{"formula": "rhombohedral Ta2GaSe2", "sg": "R-3m, No. 166", "case": "+1.5% (0001) biaxial strain", "xc": "DFT (LDA)", "calculated bandgap [eV]": 0.00}
{"formula": "zinc aluminate spinel", "sg": "Fd-3m, No. 227", "case": "+2.4% (111) biaxial strain", "xc": "GW (G0W0@r2SCAN)", "calculated bandgap [eV]": 6.30}
{"formula": "Ti5Al2C3", "sg": "R-3m", "xc": "HSE12", "calculated bandgap [eV]": 0.00}
{"formula": "C4H10N2O4", "sg": "P212121", "case": "-0.5% biaxial strain in the (001) plane", "measured": "unstrained C4H10N2O4 (P212121): optical gap 5.1 eV (single crystal, UV-vis absorbance and diffuse reflectance edge)", "xc": "DD-RSH-CAM", "calculated bandgap [eV]": 9.66}
{"formula": "monoclinic AgCd2AlSe4", "sg": "Cm, No. 8", "case": "ε_[100] = -1.5%, uniaxial", "xc": "N12", "calculated bandgap [eV]": 0.35}
{"formula": "monoclinic TaW7", "sg": "C2/m, No. 12", "case": "ε_[100] = +0.8%, uniaxial", "xc": "DFT-PBEsol", "calculated bandgap [eV]": 0.00}
{"formula": "trigonal Ca2AsI", "sg": "P3m1, No. 156", "case": "+2.25% [0001]/[1-100] shear strain", "xc": "DFT (LDA)", "calculated bandgap [eV]": 1.87}
{"formula": "monoclinic Ge3Si4C3", "sg": "Cm, No. 8", "case": "at 8 gigapascals", "xc": "DFT-PBEsol", "calculated bandgap [eV]": 0.00}
{"formula": "orthorhombic Ba2HgAs2", "sg": "Cmc21, No. 36", "case": "-2.4% (001) biaxial strain", "xc": "DFT-r2SCAN", "calculated bandgap [eV]": 0.33}
{"formula": "tetragonal V7Mn", "sg": "I4/mmm, No. 139", "xc": "DFT-r2SCAN", "calculated bandgap [eV]": 0.00}
{"formula": "trigonal Y2Pt4MgGa", "sg": "P-3m1, No. 164", "xc": "LDA (VWN)", "calculated bandgap [eV]": 0.00}
{"formula": "monoclinic Sr3MoS6", "sg": "P21/c, No. 14", "xc": "B3LYP", "calculated bandgap [eV]": 1.09}
{"formula": "Rb4Te3Se", "sg": "Pm", "case": "+3% biaxial strain in the (001) plane", "xc": "DFT-HSE06", "calculated bandgap [eV]": 1.77}
{"formula": "trigonal Ca2CrI6", "sg": "P-31m, No. 162", "case": "at 1 gigapascals", "xc": "PBEsol+SOC", "calculated bandgap [eV]": 0.00}
{"formula": "BiHBrI", "sg": "P3m1", "xc": "HSE06+D3(BJ)", "calculated bandgap [eV]": 1.27}
{"formula": "monoclinic BaCa3Ge4O12", "sg": "Pm, No. 6", "case": "-3.6% (100) biaxial strain", "xc": "LC-ωPBE", "calculated bandgap [eV]": 9.17}